## FePtNi4 [P3m1], +1% biaxial strain in the (0001) plane
PBEsol results
volume: 11.7 Å³/atom

## BaFI [No. 216], at p = 4 GPa
PBE results
lowest optical-branch frequency at the BZ center (negative for an imaginary mode): 11.56 1/cm

## ordered RbO3I0.5Br0.5 [No. 8]
HSE06@PBE results
calculated minimum vertical band gap: 4.070 eV

## HfZrSnS6 (hafnium zirconium tin sulfide), two-dimensional crystal, both in-plane lattice constants changed by +2.4%
PBE results
electron affinity (EA): 5.99 eV

## ordered Sr0.5Ba0.5HfO3 [No. 123]
SevenNet-0+D3(BJ) (machine-learned potential) results
volume: 14.3 Å³/atom

## TiSn2S3Se3, two-dimensional crystal, +0.5% uniaxial strain along the shortest lattice vector
r2SCAN results
remark: doubtful
electron affinity (EA): 6.02 eV

## tausonite (SrTiO3)
AM05 results
average electron effective mass: 0.54 m0
measured: electron mass = 1.5 mₑ (a cyclotron mass, at a low temperature, by quantum oscillations, on electron-doped single crystals)

## Ti3Ta5C4 (titanium tantalum carbide) [No. 156], -1% isotropic strain within the (0001) plane
PET-OMat-S (machine-learned potential) results
volume: 13.3 Å³/atom

## ZrRu3C (zirconium ruthenium carbide) [No. 221]
optB88-vdW results
calculated band gap Eg: 0.00 eV

## PbGe2C [P3m1]
vdW-DF results
volume: 22.8 Å³/atom

## HfPtSe3Te, two-dimensional crystal
PBEsol results
calculated band gap Eg: 0.00 eV

## ordered MoSSe0.5Te0.5 [No. 156]
rev-vdW-DF2 results
formation enthalpy: -0.71 eV per atom

## In3Ga2AlAsN5 [No. 156]
optB88-vdW results
calculated band gap Eg: 0.00 eV

## Sr2TiNbO6 (strontium titanium niobium oxide) [No. 123]
SevenNet-l3i5 (machine-learned potential) results
lowest optical-branch frequency at the BZ center (negative for an imaginary mode): 74.81 1/cm

## Cs3RbClI3 [R-3m], +2% biaxial strain in the (10-10) plane, other dimensions held
PBEsol results
nearest-neighbor distance averaged over all atoms: 3.795 angstrom
shortest Cl–neighbor distance in the first coordination shell: 3.795 angstrom
longest Cl–neighbour distance in the first coordination sphere: 3.921 angstrom

## kappa-carbide Fe3AlC
LDA results
remark: doubtful: it includes the strain energy of another functional's geometry
formation enthalpy: -0.21 eV per atom